Computed values

r2SCAN+U run on delafossite copper(I) aluminate (space group R-3m) finished: mass density = 5.12 g cm⁻³, E_hull (compound itself excluded from the hull) = -43 meV/atom [experiment: density = 5.104 g/cm³ (rhombohedral, X-ray)]
HSE06+D3 run on orthorhombic Pb₂Sb₂S₅ (space group Pnma) finished: theoretical electronic band gap = 1.44 eV
Boltzmann equation in r2SCAN run on ZrCuSiAs-type LaMnAsO (remark: without scattering by spins) finished: κ_ph anisotropy ratio (max/min, 300 K, r2SCAN-BTE) = 2.53, lowest directional κ_L at 300 K (r2SCAN, phonon BTE) = 5.29 W/(m K), BTE-calculated mean phonon thermal conductivity κ_ph at 300 K using the r²SCAN functional = 10.69 W/(m K)
r2SCAN+rVV10 run on trigonal LiAu₂Ga₂ (space group P-3m1) finished: a-axis plasma frequency = 5.83 eV, b-axis plasma energy ħω_p = 5.83 eV, c-axis plasma frequency = 6.85 eV, largest principal value of the plasma frequency tensor = 6.85 eV
harmonic phonons in HSE06 (as a correction to r2SCAN's) run on tetragonal CaCu₂O₂ (space group I4₁/amd) finished: HSE06 hybrid-functional frequency of the top Gamma-point mode excluding the LO shift = 627 cm⁻¹, HSE06 imaginary soft-mode frequency (most negative value, 0 if none) = -107 cm⁻¹, HSE06 frequency of the softest zone-centre optic mode (negative when imaginary) = 16 cm⁻¹, minimum HSE06 phonon frequency at q-points that double the primitive cell (imaginary shown as negative) = -106.9 cm⁻¹, maximum phonon frequency (HSE06) = 679 cm⁻¹
r2SCAN, from the optical spectrum run on hexagonal Ti₅CuBi₃ (space group P6₃/mcm) finished: Drude plasma energy ħω_p = 2.51 eV
r2SCAN+rVV10 run on orthorhombic zirconium pentatelluride (space group Cmcm) finished: magnetic moment per atom = 0.00 μB per atom
r2SCAN+U, with HSE06's ε∞ run on orthorhombic ferric antimonate (space group Cmmm) finished: maximum phonon frequency ω_max at Γ (with NAC) = 794 cm⁻¹
r2SCAN meta-GGA run on tetragonal Sc₄Mg₃Al (space group P4/mmm) (remark: the magnetic order is undecided) finished: largest site-resolved magnetic moment = 0.20 Bohr magnetons, volume magnetization μ_0M = 0.05 T, magnitude of the spin polarization at the Fermi level = 16 %, E(lowest non-FM order) − E(FM) = 0.0 meV per magnetic atom
r2SCAN meta-GGA run on (011)-oriented monoclinic Y₃Pt₄Ge₆ surface (space group P2₁/m) finished: surface energy γ = 1.15 J m⁻²
r2SCAN meta-GGA run on orthorhombic LiLu₄Ge₄ (space group Pnma) finished: mass density = 8.85 g cm⁻³, E_hull (compound itself excluded from the hull) = -22 meV/atom, energy of cohesion = 4.68 eV atom⁻¹, density of states at the Fermi level = 0.34 per eV per atom
phonons alone in r2SCAN, at 300 K run on monoclinic Th₃B₂C₃ (space group P2/m) finished: electron mean free path λ at 300 K (r2SCAN) = 4.6 nm
r2SCAN meta-GGA run on (102)-oriented tetragonal YAgF₄ surface (space group P4/mmm) finished: surface energy γ = 0.52 J m⁻²
r2SCAN meta-GGA run on SrSmAlO4 (space group I4mm) finished: mass density = 6.44 g cm⁻³, E_hull (compound itself excluded from the hull) = 8 meV/atom
DFT (PBEsol) run on cubic LiMgPtGe (space group F-43m) finished: compression modulus = 94 GPa
r2SCAN meta-GGA run on rhombohedral tricalcium tungstate (space group R-3) finished: r2SCAN-BTE κ_l ∥ a at 300 K = 6.73 W/(m K), component of the lattice thermal conductivity tensor along b at 300 K (DFT-r2SCAN, BTE) = 6.73 W/(m K), r2SCAN BTE lattice thermal conductivity along c at 300 K = 6.19 W/(m K), r2SCAN BTE mean free path Λ_50 at 50% thermal conductivity accumulation at 300 K = 56.3 nm, average lattice thermal conductivity κ_L at 300 K without isotope scattering (Boltzmann transport equation, r2SCAN) = 6.58 W/(m K), four-phonon (4ph) share of scattering among the phonons responsible for heat transport at 300 K from the Peierls–Boltzmann equation in r2SCAN = 3.1 %
r2SCAN meta-GGA run on (023)-oriented orthorhombic Zr₃AuS surface (space group Cmcm) finished: surface energy γ = 1.50 J m⁻²
r2SCAN+rVV10 run on monoclinic SbS₂ (space group C2/m) finished: ΔH_f = -0.26 eV atom⁻¹
r2SCAN meta-GGA run on monoclinic Bi₂MgMnO₆ (space group P2₁/c) finished: atomic volume = 11.6 Å³ per atom
phonons alone in r2SCAN, at 300 K run on ullmannite-type NiSbSe finished: electron mean free path λ at 300 K (r2SCAN) = 9.8 nm
phonons alone in r2SCAN, at 300 K run on hexagonal SrIn₂ (space group P6₃/mmc) finished: electron mean free path λ at 300 K (r2SCAN) = 32.5 nm
r2SCAN meta-GGA run on iron triantimonide skutterudite finished: ΔH_f = 0.05 eV atom⁻¹
r2SCAN meta-GGA run on trigonal Li₆Au₂Zn (space group P-3m1) finished: atomic volume = 15.0 Å³ per atom
HSE06 with spin-orbit coupling run on orthorhombic Mg₂SnGeN₄ (space group Pmn2₁) finished: electron density-of-states effective mass on the n side = 0.24 mₑ, theoretical E_g^dir − E_g = 0.00 eV
r2SCAN meta-GGA run on Mn2FeGe3 (space group Cmmm), (001) surface finished: vacuum work function = 4.94 eV
HSE06 hybrid DFT run on monoclinic HgZn₂S₃ (space group Cc) finished: theoretical electronic band gap = 2.16 eV
r2SCAN+rVV10 run on (130)-oriented monoclinic Ag₂CdSnTe₃S surface (space group Cm) finished: surface energy γ = 0.43 J m⁻²
anisotropic Eliashberg theory in r2SCAN run on Y5SeS4 (space group I4/m) finished: r2SCAN superconducting critical temperature from the anisotropic Eliashberg equations with any spin–orbit coupling (SOC) correction applied = 4.9 K
r2SCAN meta-GGA run on cubic HfRu (space group Fd-3m) finished: current spin polarisation (positive for majority spin) = -3 %, ω_p,min over all directions = 5.99 eV, largest principal value of the plasma frequency tensor = 5.99 eV, resistivity–MFP product = 8.4 10⁻¹⁶ Ω m², ρλ along the best axis = 8.4 10⁻¹⁶ Ω m², resistivity–mean free path product along the least favorable axis = 8.4 10⁻¹⁶ Ω m²
r2SCAN meta-GGA run on BiCoTeO6 (space group P-31c) finished: position of the strongest Raman peak above 50 cm⁻¹ = 700 cm⁻¹, Raman scattering efficiency of the strongest peak above 50 cm⁻¹ = 1176.6 10⁻⁹ per cm and steradian, differential Raman cross-section per unit volume summed over all non-LO lines above 50 cm⁻¹ = 2112.8 10⁻⁹ per cm and steradian, area of the most intense Raman band as a percentage of the total spectral area = 56 %, highest zone-centre vibrational wavenumber excluding the longitudinal-optical (LO) shift = 711 cm⁻¹
DFT (PBEsol) run on ZrAs (space group Fm-3m) finished: resistivity ρ at 300 K = 34.6 μΩ-cm [experiment: ZrAs (P63/mmc): resistivity = 393 μΩ cm (powder, 300 K, four-lead)]
r2SCAN+U run on trigonal LaMnSbO₆ (space group P312) finished: compression modulus = 150 GPa